| Formula | Space group | System | Functional | V/N [A^3/atom] | measured |
|---|---|---|---|---|---|
| MnP2O6 (manganese(II) metaphosphate) | #15 | - | r2SCAN+U | 12.7 | volume = 12.59 Å³/atom (diffraction) |
| CuB2S4O16 | P-1 | - | DFT (r2SCAN) | 11.9 | volume = 11.75 Å³/atom (300 K, diffraction) |
| Ga1.917Ag0.083O3 | #12 | configurationally random alloy | DFT (r2SCAN) | 10.6 | - |
| Al0.75Zr0.25B2 | #191 | configurationally random alloy | DFT (r2SCAN) | 9.0 | - |
| MnTa4S8 | #194 | - | DFT (r2SCAN) | 18.7 | - |
| Sr5Mo2N7 | #2 | - | DFT (r2SCAN) | 17.8 | volume = 17.53 Å³/atom (diffraction) |
| SrPdP | #194 | - | DFT (r2SCAN) | 22.0 | - |
| Ga2S3 (gallium(III) sulfide) | #166 | - | r2SCAN+rVV10 | 18.9 | Ga2S3 (Cc): volume = 21.34 Å³/atom (294 K, diffraction) |
| Ti0.25Lu0.75B2 | #191 | configurationally random alloy | DFT (r2SCAN) | 10.4 | - |
| Sr3BiO6 | #148 | - | DFT (r2SCAN) | 17.5 | - |
| GdTi0.375Al0.625O3 | #62 | configurationally random alloy | r2SCAN+U | 11.0 | - |
| Co2Mn0.5Ti0.5Sn | #225 | configurationally random alloy | DFT (r2SCAN) | 13.6 | - |
| chalcopyrite silver indium telluride | - | - | r2SCAN+rVV10 | 33.4 | volume = 33.02 Å³/atom (diffraction) |
| TiC0.233N0.767 | #225 | configurationally random alloy | DFT (r2SCAN) | 9.6 | - |
| LaCuPdSi2 | #139 | configurationally random alloy | DFT (r2SCAN) | 17.7 | - |
| beta-aluminum titanate | #63 | - | DFT (r2SCAN) | 10.2 | - |
| SrS | Pm-3m | - | DFT (r2SCAN) | 24.4 | SrS (Fm-3m): volume = 27.14 Å³/atom (diffraction) |
| YTi0.5V0.5O3 | #62 | configurationally random alloy | r2SCAN+U | 11.5 | - |
| CdSn0.733Si0.267P2 | #122 | configurationally random alloy | r2SCAN+rVV10 | 24.0 | - |
| Sr6Rh5O15 | R32 | - | DFT (r2SCAN) | 13.6 | - |
| Al0.25Sc0.75B2 | P6/mmm | random alloy | DFT (r2SCAN) | 9.6 | - |
| CoMn4O8 | #12 | - | DFT (r2SCAN) | 10.8 | - |
| Si0.933W0.067C | F-43m | random alloy | DFT (r2SCAN) | 10.6 | - |
| SnSe0.5Te0.5 | Pnma | random alloy | r2SCAN+rVV10 | 29.9 | - |